First-principles data

## MgO<sub>4</sub>SiZn [Imma]
r2SCAN results
enthalpy of formation: -2.64 eV per atom

## HfO<sub>8</sub>Zr<sub>3</sub> [Pmm2], -2% (100) biaxial strain
PET-OMat-S (machine-learned potential) results
strain energy E<sub>s</sub>: 8.134 meV/atom
mean in-plane stress σ<sub>∥</sub> (positive = tensile): -5.888 GPa

## CaF<sub>6</sub>InLi [P-31c], at the lattice parameters of LiCaGaF<sub>6</sub>
PBE results
calculated E<sub>g</sub>^dir: 5.772 eV

## zincblende GeSi
PBE results
calculated E<sub>g</sub>^dir: 1.283 eV

## Ca<sub>2</sub>O<sub>4</sub>Pb [Pbam]
HSE06@PBE results
calculated E<sub>g</sub>^dir: 2.997 eV

## Al<sub>2</sub>CoNi [P4/mmm]
MEAM (force field) results
remark: doubtful: it relaxed to a cell whose proportions differ from the given one's by over 8%
mean atomic volume: 11.8 A^3/atom

## rutile-type O<sub>2</sub>Si, under an applied pressure of 8 GPa
PBEsol results
lowest zone-centre optic mode frequency (negative when imaginary): 206.1 1/cm
average high-frequency dielectric constant: 3.433
experiment: O2Si (amorphous) at ambient pressure: electronic permittivity 2.25

## H<sub>2</sub>KLiO<sub>2</sub> [C2]
PBE+D3(BJ) results
calculated band-gap energy: 3.40 eV

## LiO<sub>4</sub>ScV [Imma]
r2SCAN results
magnetic moment per atom: 0.00 Bohr magnetons per atom

## MgO<sub>2</sub>Zn [R-3m], under uniaxial strain of +3% in the [0001] direction
PBE0@PBE results
calculated band-gap energy: 4.64 eV
experiment: Mg0.5Zn0.5O (alloy): band gap 4.5 eV (film, metastable solid solution)

## beta-NiZn [Pm-3m], under uniaxial strain of -1.2% in the [001] direction
PBEsol results
mean atomic volume: 11.5 A^3/atom
experiment: unstrained NiZn (Pm-3m): volume 12.30 Å³/atom (diffraction)

## Cd<sub>4</sub>Mg<sub>2</sub>S<sub>3</sub>Se<sub>3</sub> [P3m1], under an applied pressure of 8 GPa
LDA results
electron band mass: 0.14 m_e

## TaVN2 [Pmm2]
r2SCAN results
density: 11.05 g cm⁻³
mean distance to the closest neighbouring atom: 2.140 Å
unit cell dimension a: 2.781 Å
length of lattice vector b: 2.862 Å
lattice parameter c: 4.908 Å
average of the 6 shortest interatomic distances from the Ta site: 2.171 Å

## Ba<sub>2</sub>ClP [R-3m], under uniaxial strain of +1.6% in the [11-20] direction
PBEsol results
strain energy E<sub>s</sub>: 1.145 meV/atom
uniaxial normal stress (compression negative): 0.714 GPa

## KLaO<sub>6</sub>Sn<sub>2</sub> [P4/mmm], under uniaxial strain of +2% in the [001] direction
HSE06@PBE results
calculated E<sub>g</sub>^dir: 3.473 eV

## CoNi<sub>2</sub>Pd<sub>3</sub>Si<sub>3</sub> [I-4m2], under an applied pressure of 3 GPa
PBEsol results
mean atomic volume: 13.8 A^3/atom

## AlCoMoTi [Pmmm], -1.5% (010) biaxial strain
PET-OMat-S (machine-learned potential) results
strain energy E<sub>s</sub>: 5.317 meV/atom
mean in-plane stress σ<sub>∥</sub> (positive = tensile): -4.153 GPa

## S<sub>2</sub>ScTl [P6<sub>3</sub>/mmc], -1% (0001) biaxial strain
r2SCAN results
average high-frequency dielectric constant: 8.388
isotropically averaged refractive index n(λ → ∞): 2.896

## LaNbO<sub>4</sub> [P2/c]
r2SCAN results
remark: doubtful: it includes the strain energy of another functional's geometry
enthalpy of formation: -3.48 eV per atom

## C<sub>3</sub>Si<sub>3</sub>Sn<sub>2</sub> [P3m1]
SevenNet-l3i5 (machine-learned potential) results
remark: doubtful: it relaxed to a cell whose proportions differ from the given one's by over 8%
enthalpy of formation: 0.45 eV per atom

## zincblende PbSe
GW (G0W0 from PBEsol) results
calculated band-gap energy: 0.93 eV
experiment: PbSe (phase not stated): band gap 0.26 eV (300 K, thermal band gap)

## HfO<sub>6</sub>SnZn<sub>2</sub> [R3]
SevenNet-0 (machine-learned potential) results
mean atomic volume: 11.8 A^3/atom

## HfO<sub>6</sub>Zr<sub>2</sub> [C2], under uniaxial strain of -1.2% in the [100] direction
r²SCAN+rVV10 results
calculated E<sub>g</sub>^dir: 4.966 eV

## quadruple perovskite LaMn<sub>7</sub>O<sub>12</sub> [C2/m]
PBE+U results
unit cell dimension a: 10.69 Å
length of lattice vector b: 7.548 Å
lattice parameter c: 7.589 Å
lattice parameter β (conventional cell): 134.5 °
experiment: a = 7.522, b = 7.362, c = 7.517 Å (monoclinic quadruple perovskite I2/m, 93 K, I2/m setting, neutron powder diffraction, on the paper's own axes)